First-principles data

- WNi4 in I4/mmm: LAK electronic density of states near the Fermi level (within about 0.2 eV) 0.957 states/eV per atom, degree of spin polarisation around E_F -48.97 %, maximum site-projected spin moment 0.895 μ_B
- TaRh2Al3 in P4mm, in the TaAg2Al3 lattice: PBEsol (remark: doubtful: a control may not isolate what it is meant to, or may not be quite as described) electronic density of states near the Fermi level (within about 0.2 eV) 0.520 states/eV per atom, direction-averaged Drude plasma frequency 4.019 eV, Drude plasma frequency for light polarized in the basal plane 3.843 eV, unscreened plasma frequency along c 4.349 eV, directionally averaged resistivity–mean free path product 14.99 10⁻¹⁶ Ω m², basal-plane ρλ 15.40 10⁻¹⁶ Ω m²
- LaRu2GeP in I4mm: PBEsol electronic density of states near the Fermi level (within about 0.2 eV) 0.450 states/eV per atom, VRH shear modulus G 85.71 GPa, Young's modulus (Voigt–Reuss–Hill average) 213.4 GPa, single-crystal elastic constant C11 278.2 GPa, single-crystal elastic constant C12 118.0 GPa, single-crystal elastic constant C13 86.11 GPa
- Ir2GeSb in Pmc21: HISS+SOC electronic density of states near the Fermi level (within about 0.2 eV) 0.119 states/eV per atom
- Ag8CuNi in Cmmm: HSE06 electronic density of states near the Fermi level (within about 0.2 eV) 0.239 states/eV per atom
- Zr4O in Pm-3m: r²SCAN+SOC electronic density of states near the Fermi level (within about 0.2 eV) 0.689 states/eV per atom
- Mn2CoGe in F-43m, biaxial ε_∥ = -3%, (001) plane: PBEsol (remark: doubtful: the cell isn't fully relaxed) electronic density of states near the Fermi level (within about 0.2 eV) 0.884 states/eV per atom, mean magnitude of the group velocity on the Fermi surface 1.306 10⁵ m/s, degree of spin polarisation around E_F 49.34 %, maximum site-projected spin moment 2.562 μ_B, E(ε) − E(0) 19.35 meV atom⁻¹, mean in-plane stress (negative in compression) 0.601 GPa
- Ga2InSb2 in P-3m1: r²SCAN+SOC electronic density of states near the Fermi level (within about 0.2 eV) 0.380 states/eV per atom
- SrIrSn in P4/nmm: HISS electronic density of states near the Fermi level (within about 0.2 eV) 0.414 states/eV per atom
- Sr2Fe2OS2Cl2 in I4/mmm: PBEsol electronic density of states near the Fermi level (within about 0.2 eV) 0.425 states/eV per atom, degree of spin polarisation around E_F -62.29 %, maximum site-projected spin moment 3.347 μ_B
- Rh2Cu3 in I4/mmm, external pressure of 16 GPa: r²SCAN+D3(BJ)-ATM electronic density of states near the Fermi level (within about 0.2 eV) 0.844 states/eV per atom, degree of spin polarisation around E_F -38.87 %, maximum site-projected spin moment 0.668 μ_B
- Ca2LaGaN in P4/mmm: rev-vdW-DF2 electronic density of states near the Fermi level (within about 0.2 eV) 1.014 states/eV per atom
- Y3Au2In in P4/mmm, +2% biaxial strain in the (100) plane: PBEsol electronic density of states near the Fermi level (within about 0.2 eV) 0.689 states/eV per atom, E(ε) − E(0) 5.588 meV atom⁻¹, mean in-plane stress (negative in compression) 2.061 GPa
- Pt2Cu3 in R-3m, -1.2% biaxial strain in the (0001) plane: r2SCAN electronic density of states near the Fermi level (within about 0.2 eV) 0.342 states/eV per atom, E(ε) − E(0) 4.413 meV atom⁻¹, mean in-plane stress (negative in compression) -4.792 GPa
- MgAgSn in P63/mmc: PBEsol (remark: doubtful) electronic density of states near the Fermi level (within about 0.2 eV) 0.429 states/eV per atom
- Mg3Sc2Fe in P4/mmm: r²SCAN-L electronic density of states near the Fermi level (within about 0.2 eV) 0.442 states/eV per atom
- RhPt2Zn in Cmmm, biaxial ε_∥ = -3%, (001) plane: LDA electronic density of states near the Fermi level (within about 0.2 eV) 0.760 states/eV per atom, mean magnitude of the group velocity on the Fermi surface 4.930 10⁵ m/s, E(ε) − E(0) 37.63 meV atom⁻¹, mean in-plane stress (negative in compression) -13.98 GPa
- BaMn2Sb2 in I4/mmm, ε_[100] = +2%, uniaxial: LDA (remark: not the ground state) electronic density of states near the Fermi level (within about 0.2 eV) 1.054 states/eV per atom, degree of spin polarisation around E_F -33.38 %, maximum site-projected spin moment 3.161 μ_B [experiment: unstrained BaMn2Sb2 (tetragonal ThCr2Si2-type, I4/mmm): ordered moment = 3.83 μB (single crystal, for Mn, 6 K, single-crystal neutron diffraction)]
- Zr5Si in R32: OFR2 electronic density of states near the Fermi level (within about 0.2 eV) 0.925 states/eV per atom
- LiMn3S4F2 in P-3m1: PBEsol+SOC electronic density of states near the Fermi level (within about 0.2 eV) 0.383 states/eV per atom, maximum site-projected spin moment 4.144 μ_B, magnitude of the largest atomic orbital magnetic moment 0.002 μ_B
- ZrCuAg2 in I-4m2: HSE12s electronic density of states near the Fermi level (within about 0.2 eV) 0.737 states/eV per atom, mean magnitude of the group velocity on the Fermi surface 4.434 10⁵ m/s
- hexagonal Ni3N, biaxial ε_∥ = +1.2%, (10-10) plane: BEEF-vdW electronic density of states near the Fermi level (within about 0.2 eV) 0.661 states/eV per atom, E(ε) − E(0) 2.297 meV atom⁻¹, mean in-plane stress (negative in compression) 2.951 GPa
- Hf2Mo in Cmcm: LDA electronic density of states near the Fermi level (within about 0.2 eV) 1.122 states/eV per atom
- CaCu2AlS4 in I-42m: PBEsol+D3(BJ)+SOC (remark: doubtful: the average over energy may be far from the value at the Fermi level itself, and can even change the other way) electronic density of states near the Fermi level (within about 0.2 eV) 0.391 states/eV per atom
- Y2ZnPd3 in R-3m: HSE06 electronic density of states near the Fermi level (within about 0.2 eV) 0.416 states/eV per atom, VRH shear modulus G 38.31 GPa, Young's modulus (Voigt–Reuss–Hill average) 102.7 GPa, single-crystal elastic constant C11 175.3 GPa, single-crystal elastic constant C12 61.40 GPa, single-crystal elastic constant C13 72.84 GPa
- Ag3BiS4 in C2/m: LDA electronic density of states near the Fermi level (within about 0.2 eV) 0.378 states/eV per atom
- MgAuZn2 in I4/mmm, in the MgPdZn2 lattice: HSE06 electronic density of states near the Fermi level (within about 0.2 eV) 0.271 states/eV per atom, mean magnitude of the group velocity on the Fermi surface 10.86 10⁵ m/s
- Sr2AgAuCo2Si4 in C222: HSEsol electronic density of states near the Fermi level (within about 0.2 eV) 0.294 states/eV per atom, degree of spin polarisation around E_F -11.14 %, maximum site-projected spin moment 1.973 μ_B
- ScIr2In in Fm-3m: HSE06 electronic density of states near the Fermi level (within about 0.2 eV) 0.096 states/eV per atom
- Ba2Fe2Rh2BiAs3 in C2: r²SCAN+rVV10 electronic density of states near the Fermi level (within about 0.2 eV) 0.521 states/eV per atom
- YNi2GeAs in I4mm: vdW-DF3-opt1 electronic density of states near the Fermi level (within about 0.2 eV) 0.454 states/eV per atom
- TiZn2Ga in P4/mmm: LDA electronic density of states near the Fermi level (within about 0.2 eV) 0.358 states/eV per atom, mean magnitude of the group velocity on the Fermi surface 5.307 10⁵ m/s